Computed values

At the r²SCAN+rVV10 level, MnAl6Sn2 [P-62m] shows a volume of 18.3 Å³/atom. According to LDA, Ge₅MoRh₄ [P4/mmm] has a volume of 14.0 Å³/atom. According to PET-OMAD-S+D3(BJ) (machine-learned potential), MgHg₅SeTe₅ [P3m1] has a volume of 32.0 Å³/atom. According to HSE06, CuAl2S3I [Cm] (+4.5% uniaxial strain along [100]) has a volume of 23.3 Å³/atom. According to LDA, MgYCu₄ [F-43m] has a volume of 14.4 Å³/atom. At the SCAN level, Ga₄NP₂As [P3m1] shows a volume of 18.5 Å³/atom. According to r²SCAN, MoMnCrO₆ [P312] (remark: not the ground state) has a volume of 9.9 Å³/atom. At the HSE06+D3(BJ) level, C₂₄H₁₂ (coronene) [P2₁/c] (at a pressure of 3 GPa) shows a volume of 8.2 Å³/atom. When C24H12 (P21/c) at ambient pressure is measured, the volume is 9.85 Å³/atom (diffraction). At the rev-vdW-DF2 level, A7 antimony shows a volume of 31.2 Å³/atom. Experiment gives it a volume of 29.96 Å³/atom (4 K, diffraction). At the r²SCAN level, Cu2HgPbS3Se [P1] (P1 order with 67% unlike pairs) shows a volume of 23.0 Å³/atom. At the PBEsol level, La₄CoBiSb [Amm2] (+1.5% axial strain in the [100] direction) shows a volume of 29.0 Å³/atom. According to HSE06+D3, C₁₀H₆Se₂ [P-1] has a volume of 12.2 Å³/atom. As measured, C10H6Se2 (P-1) has a volume of 12.25 Å³/atom (298 K, diffraction). According to PBEsol, FeIn12 [Im-3] has a volume of 23.6 Å³/atom. At the PET-OMat-S (machine-learned potential) level, Ru₇Co [Fm-3m] shows a volume of 13.4 Å³/atom. According to PET-MAD-S 1.6+D3(BJ) (machine-learned potential), Li₄HF₃ [Pm-3m] (-0.75% axial strain in the [111] direction) has a volume of 7.7 Å³/atom. At the MACE-MPA-0 (machine-learned potential) level, BaOsGeO₆ [P312] shows a volume of 15.2 Å³/atom. At the PET-MAD-S 1.6+D3(BJ) (machine-learned potential) level, Ag2ZrCl6 [R-3] shows a volume of 24.4 Å³/atom. According to PBEsol, VTi₅C₆ [C2/m] ((100) biaxial strain, ε = +0.75%) has a volume of 9.8 Å³/atom. According to PET-OMat-S (machine-learned potential), FeRh₄AuGa₂ [P4/mmm] ((001) biaxial strain, ε = -1.5%) (remark: doubtful: it relaxed to a cell whose proportions differ from the given one's by over 8%) has a volume of 14.4 Å³/atom. According to PBEsol, NbNi₂Al₈ [Immm] ((100) biaxial strain, ε = +3%) has a volume of 15.2 Å³/atom. According to PET-OMAD-S+D3(BJ) (machine-learned potential), CS2 [P42/mnm] (at 0.5 GPa) has a volume of 22.3 Å³/atom. At the PBEsol level, LaFeSnN [P4/nmm] (spins alternating (100) planes) shows a volume of 18.0 Å³/atom. According to HSE06+D3, C₄O₂Se₄ [P2₁/c] (at a pressure of 6 GPa) has a volume of 15.2 Å³/atom. According to r²SCAN, Ba5BiPO2 [Cm] has a volume of 32.6 Å³/atom. According to TM, NbCo2Ir [Fm-3m] has a volume of 13.3 Å³/atom. According to PBEsol, HfZr₆In [Amm2] has a volume of 21.9 Å³/atom. At the PET-OMat-S (machine-learned potential) level, Mo₂InGaO₈ [Imm2] (at a pressure of 7.5 GPa) shows a volume of 11.3 Å³/atom. According to MACE-MPA-0 (machine-learned potential), ordered Cs₁.₅Na₁.₅Sb [P3m1] has a volume of 45.9 Å³/atom. At the BEEF-vdW level, Hf2ZrGe2 [P4/mbm] shows a volume of 19.2 Å³/atom. At the HSE06 level, Ga₂In₂P₃As [Cmm2] (ordered Cmm2 structure) shows a volume of 23.6 Å³/atom. At the PBEsol level, Ru5Ir [P4/mmm] shows a volume of 13.5 Å³/atom. According to MS1, Zr3N [P6322] has a volume of 18.3 Å³/atom.